Calculations on tetragonal In2Pt2Ni4N (P4/mmm) with r2SCAN yield a total magnetic moment per atom of 0.0 μB per atom.

With r2SCAN+D4, we obtain for trigonal Hf2ThSe6 (P-31m) a total magnetic moment per atom of 0.0 μB per atom.

Calculations on trigonal CuSr3P2 (P3m1) with r2SCAN+rVV10 yield a total magnetic moment per atom of 0.0 μB per atom.

With r2SCAN, we obtain for cubic Bi2O3 (P-43n) a total magnetic moment per atom of 0.0 μB per atom.

Calculations on rhombohedral FeB (R-3m) with r2SCAN yield a total magnetic moment per atom of 0.0 μB per atom. Experiment gives FeB (beta-FeB type, Pnma) a saturation moment per atom of 0.55 μB (4 K, magnetometry).

Calculations on hexagonal Zn2MgO3 (P6_3mc) with r2SCAN yield a total magnetic moment per atom of 0.0 μB per atom.

Calculations on orthorhombic Ta2HfC3 (Cmcm) with r2SCAN yield a total magnetic moment per atom of 0.0 μB per atom.

With HSEsol, we obtain for cubic Cd26CuSe26I (F-43m) a total magnetic moment per atom of 0.0 μB per atom.

Calculations on triclinic Nb9Ta3Cu13O36 (P1) with r2SCAN (remark: the magnetic order is undecided) yield a total magnetic moment per atom of 0.0 μB per atom.

With r2SCAN, we obtain for MgCrO4 (C2/m) a total magnetic moment per atom of 0.0 μB per atom.

Calculations on trigonal Pd4IrCo3 (P-3m1) with r2SCAN yield a total magnetic moment per atom of 1.1 μB per atom.

With r2SCAN, we obtain for rhombohedral NiMo3Si4 (R3) a total magnetic moment per atom of 0.0 μB per atom.

With r2SCAN+U, we obtain for monoclinic MnNi31O32 (P2/m) a total magnetic moment per atom of 0.0 μB per atom.

Calculations on BaThO3 (R3c) with r2SCAN+rVV10 yield a total magnetic moment per atom of 0.0 μB per atom.

With r2SCAN, we obtain for rhombohedral Ba6AsH6I3 (R-3m) a total magnetic moment per atom of 0.0 μB per atom.

Calculations on trigonal Zr6Na2C5 (P-3m1) with r2SCAN+rVV10 (remark: the magnetic order is undecided) yield a total magnetic moment per atom of 0.1 μB per atom.

Calculations on rhombohedral In4Li3N4 (R3m) with r2SCAN yield a total magnetic moment per atom of 0.0 μB per atom.

With r2SCAN, we obtain for triclinic Pb4In2Sr (P-1) a total magnetic moment per atom of 0.0 μB per atom.

Calculations on trigonal Cr6CsTe8 (P-3) with r2SCAN yield a total magnetic moment per atom of 1.4 μB per atom.

Calculations on rhombohedral SrZrB2O6 (R-3) with r2SCAN yield a total magnetic moment per atom of 0.0 μB per atom.

With r2SCAN, we obtain for cubic Al2RuLi (Fm-3m) a total magnetic moment per atom of 0.0 μB per atom.

With r2SCAN+rVV10, we obtain for monoclinic Bi8Ag7As9 (P2_1/m) a total magnetic moment per atom of 0.0 μB per atom.

Calculations on tetragonal ZnRuNi6 (I4_1/amd) with r2SCAN yield a total magnetic moment per atom of 0.3 μB per atom.

With r2SCAN, we obtain for MnP-type PtSi a total magnetic moment per atom of 0.0 μB per atom.